Calculated properties

Task: estimate the r2SCAN result for η-W6Co6C.
Answer: volume per atom 12.4 Å³/atom

Task: estimate the r2SCAN result for tetragonal palladium(II) fluoride.
Answer: mass per unit volume 5.69 g/cm³, energy relative to the most stable decomposition products -104 meV atom⁻¹ and cohesive energy Ec 3.36 eV per atom
When it is measured, the density is 5.76 g/cm³ (tetragonal, 298 K). When PdF2 (phase not stated) is measured, the cohesive energy is 3.46 eV per atom (heats of formation).

Q: What does r²SCAN+U give for orthorhombic Ba4 La2 Ni3 O10 (space group Fmmm, orthorhombic)?
A: The mass per unit volume is 6.33 g/cm³ and the energy relative to the most stable decomposition products is 64 meV atom⁻¹.

Q: What does r2SCAN give for ScCoSn (space group P42/mmc)?
A: The degree of spin polarisation of a current flowing in the best direction is 79 %, the maximal altermagnetic spin-splitting energy is 0.88 eV, the avg. altermagnetic splitting ΔE_avg is 0.193 eV and the E(lowest non-altermagnetic order) − E(lowest altermagnetic order) is 32.0 meV per magnetic atom.

Q: What does r2SCAN give for rhombohedral Lu1 Rb1 Se2 (space group R-3m, rhombohedral)?
A: The mass per unit volume is 5.90 g/cm³, the energy relative to the most stable decomposition products is -177 meV atom⁻¹ and the cohesive energy Ec is 4.49 eV per atom.

Q: What does r2SCAN give for ThSiO4 (space group I41/amd)?
A: The volume per atom is 13.5 Å³/atom.
In the lab, it shows a volume of 13.45 Å³/atom (diffraction).

Task: estimate the PBE result for HfW8Ga (space group P4mm).
Answer: mass per unit volume 17.29 g/cm³, energy relative to the most stable decomposition products 103 meV atom⁻¹, cohesive energy Ec 7.62 eV per atom and density of states at the Fermi level 0.43 per eV per atom

Task: estimate the r²SCANh result for monoclinic In2 Li2 S6 Si1 (space group Cc, monoclinic).
Answer: E_f -1.07 eV per atom

Task: estimate the r2SCAN result for tetragonal Ga1 Sc4 Zn1 (space group I422, tetragonal).
Answer: volume per atom 21.6 Å³/atom

Task: estimate the r2SCAN result for tetragonal Ga1 Ir2 La1 Sn1 (space group P4/nmm, tetragonal).
Answer: E_f -0.75 eV per atom

Q: What does r2SCAN give for tetragonal ordered Ge0.25Si0.75O2 (space group P-4, tetragonal)?
A: The calculated electronic band gap is 5.99 eV.

Task: estimate the HSE06 result for monoclinic Au2 Hg1 S2 (space group P2_1, monoclinic).
Answer: calculated smallest direct gap 1.94 eV